Computed values

NbOI2 [C2] by HSE06+D3 => enthalpy of formation -1.4 eV per atom
KNi2Te2 [I4/mmm] by r2SCAN meta-GGA => bulk modulus B 37 GPa
PbHfO3 [R3m] by HSE06 hybrid DFT => theoretical band-gap energy 4.1 eV [experimental value: PbHfO3 (perovskite, Pbam): band gap = 3.4 eV (optical measurement)]
Y3Ni [Pnma] by DFT (PBE) => net spin moment 0.0 Bohr magnetons per atom
CuCr2O7 [Cmcm] by r²SCAN+U => enthalpy of formation -1.4 eV per atom
ZnFeO2 [Pna21] by PBE+U => crystallographic density Dx 5.03 g/cm3
Sr5Co2Fe2O11 [I4/mmm] by r2SCAN meta-GGA => mean atomic volume 13 Å^3/atom
Pb2InF7 [R-3] by the learned potential PET-MAD, at its own relaxed structure and not DFT's => volume after relaxation with a machine-learning potential only 18.40 Å^3/atom, MLIP formation energy of the MLIP-relaxed structure -2.547 eV per atom, ML-potential energy above competing phases at the potential's own optimised structure 156 meV atom⁻¹
YCuTe2 [P3m1] by DFT (PBE) => enthalpy of formation -0.9 eV per atom
CoAsTe [Pmn21] by r2SCAN meta-GGA => crystallographic density Dx 7.85 g/cm3, decomposition energy ΔEd (compound minus competing phases) 15 meV atom⁻¹, cohesive energy 3.50 eV per atom, density of states at the Fermi level 0.16 per eV per atom
Li8ON2 [R-3m] by HSE06 hybrid DFT => net spin moment 0.0 Bohr magnetons per atom
KBa2Te2 [P4/nmm] by r²SCAN+rVV10 => net spin moment 0.0 Bohr magnetons per atom
Ge2SeS3 [Pc] by r2SCAN meta-GGA => net spin moment 0.0 Bohr magnetons per atom
K3Li7Be10P10 [Pm] by r²SCAN+rVV10 => enthalpy of formation -0.6 eV per atom
Ruddlesden-Popper Ba2SnO4 [I4/mmm] by r²SCAN+rVV10 => crystallographic density Dx 6.68 g/cm3, decomposition energy ΔEd (compound minus competing phases) -28 meV atom⁻¹, cohesive energy 5.46 eV per atom [experimental value: Ba2SnO4 (I4/mmm): density = 6.4 g/cm³ (nanostructure, experimental, nanocrystalline powder, hydrostatic in toluene)]
Li3Fe5S8 [P1] by r2SCAN meta-GGA => net spin moment 0.2 Bohr magnetons per atom
Sr2HgSn [Fm-3m] by mBJ => theoretical minimum direct gap minus fundamental gap with the modified Becke–Johnson potential 0.10 eV
Li3NbO4 [Fmm2] by a learned potential, on a structure that the potential relaxed and DFT didn't => equilibrium volume V0 from ML force field relaxation only (no DFT relaxation) 8.86 Å^3/atom, energy of formation ΔEf from a machine-learned interatomic potential at the geometry optimized with that potential rather than DFT -2.605 eV per atom, MLIP energy above competing phases (MLIP-relaxed structure, no DFT relaxation) 65 meV atom⁻¹ [experimental value: Li3NbO4 (C2/m): volume = 9.39 Å³/atom (20 K, diffraction)]
Tl2Bi2SnS6 [P-31m] by r²SCAN+rVV10 => shear modulus G 18 GPa, Young's modulus E 47 GPa
CaMnCl4 [Fdd2] by a study of an altermagnet's splitting in HSE06 (with r²SCAN+U's k-mesh correction) => average altermagnetic spin splitting (HSE06) 0.058 eV
NiMoO(PO4) [C2/c] by a study of an altermagnet's splitting in HSE06 (with r²SCAN+U's k-mesh correction) (remark: from a coarse k-mesh) => average altermagnetic spin splitting (HSE06) 0.126 eV
SiO2 [I41/amd] by r2SCAN meta-GGA => mean atomic volume 20 Å^3/atom [experimental value: SiO2 (P3121): volume = 12.58 Å³/atom (diffraction)]
Li2NiFe2O5 [C2/m] by r²SCAN+U => largest atomic magnetic moment 4.00 μ_B, net magnetization 1.28 T, ferromagnetic stabilization energy relative to the lowest competing magnetic order -43 meV per magnetic atom
LaU2Te6 [Immm] by DFT (PBE) => largest atomic magnetic moment 2.33 μ_B, net magnetization 0.00 T, Fermi-level spin polarization magnitude 0.0 %